Simulation summary

compound	symmetry	system	measured	functional	remark	result
trigonal NiCuAl3	P3m1, No. 156	-	-	LAK	-	calculated E_g 0.00 eV
monoclinic PtNiCu2	C2/m, No. 12	-	-	EAM (force field)	-	average volume per atom 11.7 Å^3/atom
rhombohedral InAl3As4	R3m, No. 160	-	-	GGA-PBE	-	length of lattice vector a 4.131 Å; lattice parameter c 40.54 Å; mass density 4.120 g/cc; mean nearest-neighbour (NN) spacing 2.498 Å
orthorhombic Ti2Mo2CN	Imm2, No. 44	-	-	GGA-PBEsol	-	calculated E_g 0.00 eV
cubic CaZrO3	Pm-3m, No. 221	at 1.5 GPa	-	rigid-ion Morse (force field)	-	lowest optical phonon frequency at Γ (imaginary shown as negative) -90.17 1/cm
trigonal Ba3ZrSn2O9	P-3m1, No. 164	-	-	GGA-PBE	doubtful: it includes the strain energy of another functional's geometry	E_form -2.56 eV/atom
rhombohedral Cd2I3Cl	R-3m, No. 166	-	-	PET-OMAD-S+D3(BJ) (machine-learned potential)	-	E_form -0.94 eV/atom
WMoSe3Te	P3m1	-	-	LDA	-	calculated E_g 0.62 eV
rhombohedral SnSi7	R3, No. 146	at 1.5 GPa	-	GGA-PBEsol	-	lowest optical phonon frequency at Γ (imaginary shown as negative) 47.65 1/cm
trigonal Zn8S7Se	P3m1, No. 156	-	-	PET-OMAD-S (machine-learned potential)	-	E_form -0.80 eV/atom
orthorhombic CuGaO2	Cmc2_1, No. 36	-	-	r²SCAN+rVV10	-	electronic density of states near the Fermi level (within about 0.2 eV) 0.357 states/eV per atom
orthorhombic Sn4S3Se	Cmmm, No. 65	+1.5% biaxial strain in the (001) plane	-	GGA-PBEsol	-	strain energy per atom 3.549 meV per atom; avg. in-plane stress (+ = tension) 1.567 GPa
Hg6S2Se3Te	P3m1	+2% biaxial strain in the (0001) plane	-	Stillinger-Weber (force field)	-	average volume per atom 28.5 Å^3/atom
Ba2FeMoO6	P4/mmm	P4/mmm order with 33% unlike pairs	Ba2FeMoO6 (Fm-3m): ordered moment = 4.1 μB (for Fe, 10 K, neutron powder diffraction)	PBE+U	-	electronic density of states near the Fermi level (within about 0.4 eV) 0.220 states/eV per atom; near-E_F spin polarization -22.54 %; max. atomic spin moment m_s 4.069 μB
Ba3GeS4	Pm-3m	on the lattice of Ba3SnS4	-	GGA-PBEsol	-	mean nearest-neighbour (NN) spacing 3.115 Å; Ge-site bond length averaged over the 6 nearest neighbours 3.115 Å
cubic Nb6CoCu	Pm-3, No. 200	-	-	r²SCAN	-	length of lattice vector a 5.076 Å; mass density 8.634 g/cc; mean nearest-neighbour (NN) spacing 2.588 Å; shortest Nb–X distance (X in the first shell) 2.505 Å; maximum first-shell Nb–neighbour separation r_max 3.108 Å